Calculated properties

- Zn$_2$HgCdTe$_4$ (P3m1): TASK electron effective mass m* 0.10 m₀
- ZnPtTi$_4$ (Cmmm): PET-OMAD-S (machine-learned potential) lowest optical phonon frequency at Γ (imaginary shown as negative) 64.82 cm^-1
- In$_2$O$_3$ (P6$_3$/mmc), at 4 GPa: DFT (LDA) (remark: without LO-TO splitting) ω$_{max}$(Γ) 642 cm^-1 [experimental value: In2O3 (cubic bixbyite, Ia-3) at ambient pressure: highest zone-centre phonon 628 cm⁻¹ (powder, 300 K, Raman scattering)]
- SnMg$_2$GeO$_6$ (R3): DFT-r2SCAN electron effective mass m* 0.33 m₀
- C$_3$FN (P2$_1$/m): r2SCAN+D3(BJ) computed smallest direct gap 4.888 eV
- In$_8$PAs$_6$Sb (R3m): DFT-r2SCAN lowest optical phonon frequency at Γ (imaginary shown as negative) 22.02 cm^-1, average lattice thermal conductivity at 300 K 12.64 W/mK, lattice thermal conductivity κ$_⊥$ (normal to c) at 300 K 13.48 W/mK, κ$_L$,c(300 K) 10.97 W/mK, mean phonon thermal conductivity κ$_{ph}$ at 300 K, excluding phonon-isotope scattering 12.68 W/mK
- Sc$_2$S$_3$ (R$\bar{3}$): HSE12+SOC computed band gap E$_g$ 2.74 eV [experimental value: Sc2S3 (Fddd): band gap 2.8 eV]
- CdMgSeS (Pmm2), -0.75% biaxial strain in the (001) plane: DFT-r2SCAN average volume per atom 20.3 A^3/atom